First-principles data

formula & symmetry & case & method & remark & result & measured \\
\hline
tetragonal ScZr$_9$In$_2$ & P4/mmm, tetragonal & Mg on the In site, 1 in every 8 substituted & r²SCAN+SOC & doubtful: it includes the strain energy of another functional's geometry & ΔE$_{sub}$ 1.28 eV & - \\
tetragonal Ni$_5$Cu & P4/mmm, tetragonal & - & PET-OMat-S (machine-learned potential) & - & average volume per atom 10.9 Å^3/atom & - \\
ScInAlN3 & P3m1 & - & PBEsol & - & a-axis length 3.386 Å; c 16.06 Å & - \\
monoclinic SnGeTe$_2$ & Cm, monoclinic & In on the Sn site (site 3 of 4), 1 in every 12 substituted & HSE06 & - & calculated largest energy gap near the Fermi level 0.244 eV; calculated E$_{LUMO}$ − E$_{HOMO}$ 0.000 eV & - \\
TlSe-type InGaTe2 & I4/mcm & (100) surface, 12.4 Å film & PBEsol & - & electron affinity χ 4.72 eV & - \\
tetragonal TiNbGa$_6$ & P4/mmm, tetragonal & neutral Ti-on-Ga antisite (next to 8 Ga and 4 Ti), 32-atom simulation cell, with respect to the elemental phases & PBEsol & - & ΔE$_f$ 0.39 eV & - \\
K2AgCoH6 & P-3m1 & (11-20) surface, 8.4 Å film & BLYP & - & calculated bandgap 1.21 eV & - \\
tetragonal FeCo$_3$Ga$_2$ & P4/mmm, tetragonal & (101) facet, film 10.8 angstroms in thickness & PET-OMat-S (machine-learned potential) & - & surface energy γ 2.23 J/m2 & - \\
tetragonal V$_8$N & P4$_2$/mnm, tetragonal & (100) facet, film 8.6 angstroms in thickness & HISS & - & work function Φ 4.84 eV & - \\
rhombohedral MgCdSTe & R3m, rhombohedral & (11$\bar{2}$0) facet, film 10.8 angstroms in thickness & r²SCAN+D3(BJ)-ATM & - & electron affinity χ 3.65 eV & - \\
La2PbCl2 & P-3m1 & - & r²SCAN+rVV10 & - & calculated largest energy gap near the Fermi level 0.625 eV; calculated E$_{LUMO}$ − E$_{HOMO}$ 0.625 eV & - \\
orthorhombic Fr$_2$Te$_3$ & Cmc2$_1$, orthorhombic & (110) facet, film 20.8 angstroms in thickness & rMS-RPBEl & doubtful: it includes the strain energy of another functional's geometry & surface energy γ 0.05 J/m2 & - \\
tetragonal SnS & I4/m, tetragonal & (110) facet, film 11.8 angstroms in thickness & HISS & - & ionization energy 5.92 eV & SnS (Pnma): ionisation energy 4.71 eV (single crystal, 300 K, XPS) \\
beta-YF3-type GdF$_3$ & - & - & PBEsol & - & formation enthalpy -4.10 eV per atom & formation enthalpy -1699 kJ/mol (298.15 K, calorimetry) \\
hexagonal Hf$_2$AsP & P6$_3$/mmc, hexagonal & (11$\bar{2}$0) facet, film 9.2 angstroms in thickness & LDA & - & work function Φ 4.25 eV & - \\
Y4S3O4 & Amm2 & neutral Y vacancy (site 2 of 3), 33-atom cell & DD-r²SCANH & - & calculated largest energy gap near the Fermi level 1.490 eV; calculated E$_{LUMO}$ − E$_{HOMO}$ 1.013 eV; net magnetic moment of the simulation cell (spin only) 1 Bohr magnetons; largest local spin magnetic moment μ$_{spin}$ 0.180 Bohr magnetons & - \\
tetragonal TaNbPd & P4/nmm, tetragonal & - & r2SCAN & - & a-axis length 3.289 Å; c 9.384 Å; crystal density 12.44 g/cm³; mean NN distance 2.746 Å; min. internuclear distance 2.711 Å & - \\
orthorhombic MoPd$_2$ & Cmcm, orthorhombic & - & r2SCAN & - & average volume per atom 14.8 Å^3/atom & - \\
triclinic W$_4$Sn$_2$TeS$_7$Se$_4$ & P1, triclinic & far configuration & r²SCAN+rVV10 & - & a-axis length 9.229 Å; unit-cell parameter b 9.478 Å; c 9.483 Å; shortest Te···Te pair distance d$_{min}$ 4.663 Å & - \\
monoclinic PbSnSTe & Cm, monoclinic & (010) facet, film 8.6 angstroms in thickness & HSE06 & - & ionization energy 4.81 eV & - \\
monoclinic Ta$_3$NbV$_2$C$_3$ & Cm, monoclinic & neutral vacant Ta site (site 3 of 3), 27-atom supercell & r²SCAN+SOC & - & average DOS within approximately ±0.4 eV of the Fermi level 0.485 states/eV per atom & - \\
monoclinic Pt$_5$Sn & C2/m, monoclinic & (100) facet, film 4.2 angstroms in thickness & HISS & - & average DOS within approximately ±0.2 eV of the Fermi level 0.566 states/eV per atom & - \\
monoclinic Tl$_2$HgBr$_4$ & C2/m, monoclinic & (001) facet, film 7.7 angstroms in thickness & HSE06 & - & electron affinity χ 2.89 eV & - \\
Sr2PdAuZn2 & Pmc21 & - & LDA & doubtful: it includes the strain energy of another functional's geometry & formation enthalpy -0.52 eV per atom & - \\
rhombohedral CrZrCN & R3m, rhombohedral & neutral vacant Zr site, 28-atom simulation cell, with respect to the elemental phases & PET-OMat-S (machine-learned potential) & not the ground state & ΔE$_f$ 5.17 eV & - \\
monoclinic BaMnGa$_2$Ge & P2/m, monoclinic & Cd on the Ga site, 1 in every 12 substituted & PBEsol & - & average DOS within approximately ±0.4 eV of the Fermi level 0.390 states/eV per atom & - \\
NbSn & Cmcm & (001) surface, 11.1 Å film & r²SCAN+SOC & - & calculated bandgap 0.00 eV & - \\
orthorhombic MoVS$_3$Se & Pmm2, orthorhombic & P on the S site (site 2 of 3), 1 in every 12 substituted & rVV10 & - & average DOS within approximately ±0.4 eV of the Fermi level 0.489 states/eV per atom & - \\
tetragonal TiAl$_3$ & I4/mmm, tetragonal & Nb on the Ti site (site 2 of 2), 12.5% Nb doping & r2SCAN & - & average DOS within approximately ±0.4 eV of the Fermi level 0.335 states/eV per atom & - \\
tetragonal Hf$_4$CuZn & P4/mmm, tetragonal & (110) facet, film 6.7 angstroms in thickness & r2SCAN & - & work function Φ 4.16 eV & - \\
YbZnPb & P63mc & (10-10) surface, 12.2 Å film & PBEsol & - & surface energy γ 1.07 J/m2 & - \\
tetragonal ZrMnGe$_2$ & P4/nmm, tetragonal & - & LDA & doubtful: it includes the strain energy of another functional's geometry & formation enthalpy -0.50 eV per atom & - \\